## PtCu2NiSi4 (platinum copper nickel silicide) (Pm), on the lattice of PtPd2NiSi4
GGA-PBEsol results
N(E) within ~0.2 eV of EF: 0.343 states/eV per atom

## SnWO5 (tin tungsten oxide) (Cc), at 2 GPa
r²SCAN results
remark: doubtful
electron band mass: 1.39 m_e

## Co3GeSi2SnW3 (Pm)
PET-OMat-S (machine-learned potential) results
isotropic shear modulus μ (Hill approximation): 51.53 GPa
VRH-averaged elastic modulus E: 141.4 GPa
ν_VRH: 0.372
vL (polycrystal): 4.803 km/s
vt (polycrystal): 2.169 km/s
Debye temperature from elastic wave velocities: 296.6 K

## intermetallic TiW (Cmmm)
GGA-PBE results
N(E) within ~0.2 eV of EF: 1.409 states/eV per atom
mean carrier speed at the Fermi energy: 3.986 10⁵ m/s

## SrCaAl4Si4 (strontium calcium aluminum silicide) (P2/m), -2% biaxial strain in the (001) plane
RPBE results
atomic volume: 22 A^3/atom

## BaPbSn2O6 (I4mm), on the lattice of BaPbTi2O6
HSE results
calculated bandgap: 3.6 eV

## rock-salt CSi (Fm-3m)
DFT-LDA results
remark: doubtful: it includes the strain energy of another functional's geometry
formation enthalpy: 0.5 eV atom⁻¹
experiment: CSi (phase not stated): formation enthalpy = -62.76 kJ/mol, or -0.32523 eV/atom (298 K)

## InTe (P63/mmc)
PBE+D3(BJ) results
remark: without LO-TO splitting
maximum zone-center phonon frequency (no LO-TO splitting): 203 cm-1

## As2Ga2InP (P3m1), +3% uniaxial strain along [11-20]
r²SCAN results
calculated bandgap: 0.3 eV

## CuMgO2 (copper magnesium oxide) (P-6m2)
MACE-MPA-0 (machine-learned potential) results
lowest optical phonon frequency at Γ (imaginary shown as negative): 172.2 cm-1

## bixbyite O3Y2, +2.4% biaxial strain in the (001) plane, other dimensions held
MACE-MPA-0 (machine-learned potential) results
strain energy Es: 16.22 meV/atom
avg. in-plane stress (+ = tension): 6.718 GPa

## Ag2TaNbO6 (silver tantalum niobium oxide) (R3)
MACE-MPA-0 (machine-learned potential) results
elastic stiffness constant C44: 29.48 GPa
ν_VRH: 0.357
vL (polycrystal): 4.782 km/s
vt (polycrystal): 2.255 km/s
Debye temperature from elastic wave velocities: 323.9 K

## zinc-blende OZn
GW (G0W0@PBE) results
calculated bandgap: 1.7 eV
experiment: band gap = 3.27 eV (zinc blende)

## MgCdHg3S5 (magnesium cadmium mercury sulfide) (Imm2)
GGA-PBEsol results
vt (polycrystal): 1.651 km/s
Debye temperature from elastic wave velocities: 190.5 K

## Sc3GaN4 (R-3m)
GGA-PBEsol results
bulk elastic modulus: 216 GPa

## NbS4Se4TaW2 (P-6m2)
GFN1-xTB (tight binding) results
N(E) within ~0.4 eV of EF: 0.552 states/eV per atom

## HfZrO4 (hafnium zirconium oxide) (Cmmm)
GGA-PBEsol results
atomic volume: 13 A^3/atom

## ScAlO3 (scandium aluminum oxide) (C2/m), +1.6% biaxial strain in the (001) plane
GGA-PBE results
atomic volume: 12 A^3/atom
experiment: unstrained ScAlO3 (Pnma): volume = 9.30 Å³/atom (diffraction)

## BiFeLaO6Sc (R3), +0.75% uniaxial strain along [0001]
r²SCAN results
remark: not the ground state
avg. transverse strain εT: -0.124 %

## Pb2BiNbO6 (lead bismuth niobium oxide) (P4/mmm)
GGA-PBE results
remark: doubtful: it includes the strain energy of another functional's geometry
formation enthalpy: -1.4 eV atom⁻¹

## C2SiSn (P3m1), -1.5% uniaxial strain along [1-100]
PET-MAD-S 1.6 (machine-learned potential) results
strain energy Es: 2.856 meV/atom
axial stress under uniaxial loading (tensile positive): -4.625 GPa

## B4P3Sb (P-43m), +1% biaxial strain in the (110) plane
PET-OMat-S (machine-learned potential) results
atomic volume: 13 A^3/atom

## Mn3TlO4 (Fm-3m)
r²SCAN results
highest spin moment of any atom: 4.020 μ_B

## PbZn3S4 (lead zinc sulfide) (P3m1)
DFT-LDA results
electron band mass: 0.58 m_e

## AgInClBr (Amm2)
rev-vdW-DF2 results
formation enthalpy: -0.7 eV atom⁻¹

## GaInNSb (P3m1), -1% biaxial strain in the (0001) plane
GGA-PBEsol results
a-axis lattice constant: 3.832 Å
c-axis lattice parameter: 6.657 Å
mass per unit volume: 6.284 g/cm³
avg. NN distance rNN: 2.176 Å
shortest N–neighbor distance in the first coordination shell: 1.930 Å
maximum first-shell bond length around nitrogen: 1.930 Å

## Na2NiF5 (sodium nickel fluoride) (C2/m)
PBE+U results
formation enthalpy: -2.5 eV atom⁻¹

## Pb2HfTiO6 (lead hafnium titanium oxide) (P4mm), +1.6% biaxial strain in the (001) plane, other dimensions held
GGA-PBEsol results
remark: doubtful
electron band mass: 0.87 m_e

## Ge7Si (P3m1)
r²SCAN results
remark: doubtful: it includes the strain energy of another functional's geometry
formation enthalpy: 0.0 eV atom⁻¹

## cubic SrZrO3 (Pm-3m)
PET-OMat-S (machine-learned potential) results
atomic volume: 15 A^3/atom
experiment: SrZrO3 (Pnma): volume = 13.79 Å³/atom (diffraction)

## YAlPAs (R3m)
PET-OMat-S (machine-learned potential) results
atomic volume: 27 A^3/atom

## N4PbSi2 (Imma)
GGA-PBEsol results
lowest optical phonon frequency at Γ (imaginary shown as negative): 42.76 cm-1